First-principles data

| crystal | symmetry | theory | result | measured |
|---|---|---|---|---|
| thiospinel MnCr2S4 | - | HSEsol | site-resolved spin magnetic moment of Mn 4.25 μB; site-resolved spin magnetic moment of Cr 2.90 μB | ordered moment = 4.7 μB (powder, for Mn, 4.2 K, neutron diffraction), ordered moment = 3 μB (powder, for Cr, 4.2 K, neutron diffraction) |
| α-MnS | Fm-3m | r2SCAN0 | site-resolved spin magnetic moment of Mn 4.49 μB | ordered moment = 5 μB (α, for Mn, low temperature, neutron diffraction) |
| MnGeP2 chalcopyrite | - | r2SCAN+rVV10 | site-resolved spin magnetic moment of Mn 3.88 μB | - |
| Cu2MnAl Heusler alloy | - | revPBE | site-resolved spin magnetic moment of Mn 3.46 μB | ordered moment = 3.7 μB (for Mn, 77 K, neutron diffraction) |